Pu$_2$O$_3$ (space group No. 164) (uniaxial [11$\bar{2}$0] strain of +2.4%) was studied in SOGGA11 (remark: doubtful), where its mean density of states in a window of roughly ±0.2 eV centred on E$_F$ equals 1.817 states/eV per atom and its spin polarization near the Fermi level equals 100 %.

Within DFT-LDA, YTiCl6 (space group Fm-3m) is found to have a mean density of states in a window of roughly ±0.2 eV centred on E$_F$ of 0.674 states/eV per atom, a spin polarization near the Fermi level of 99.59 % and a highest spin moment of any atom of 0.751 μ_B.

Ti$_3$Cu$_4$ (space group No. 139) was studied in r2SCAN meta-GGA, where its mean density of states in a window of roughly ±0.2 eV centred on E$_F$ equals 0.381 states/eV per atom, its spin polarization near the Fermi level equals -8.59 % and its highest spin moment of any atom equals 0.398 μ_B. In the lab, Ti3Cu4 (I4/mmm) shows an ordered moment of 0.17 μB (single crystal, for Ti, 5 K, single-crystal neutron diffraction).

Pt$_5$Au (space group No. 123) was studied in HSE03, where its mean density of states in a window of roughly ±0.2 eV centred on E$_F$ equals 1.172 states/eV per atom, its shear modulus (VRH average) equals 41.99 GPa, its Young's modulus (Voigt–Reuss–Hill average) equals 119.1 GPa, its C11 equals 333.4 GPa, its C12 equals 185.1 GPa and its C13 equals 215.0 GPa.

Nb$_4$W$_2$AgCu (space group No. 166) was studied in HISS, where its mean density of states in a window of roughly ±0.2 eV centred on E$_F$ equals 0.626 states/eV per atom.

NpRh$_2$Ge$_2$ (space group No. 139) was studied in r2SCAN meta-GGA, where its mean density of states in a window of roughly ±0.2 eV centred on E$_F$ equals 0.485 states/eV per atom, its spin polarization near the Fermi level equals 14.62 % and its highest spin moment of any atom equals 3.862 μ_B.

Mo8Co (space group I4/mmm) was studied in optB88-vdW, where its mean density of states in a window of roughly ±0.2 eV centred on E$_F$ equals 0.927 states/eV per atom, its spin polarization near the Fermi level equals -0.75 % and its highest spin moment of any atom equals 1.506 μ_B.

Tl$_4$SSe (space group No. 12) (-2.4% biaxial strain parallel to (010)) was studied in rVV10, where its mean density of states in a window of roughly ±0.2 eV centred on E$_F$ equals 0.064 states/eV per atom, its strain energy per atom equals 4.850 meV atom⁻¹ and its mean in-plane stress (negative in compression) equals -1.052 GPa.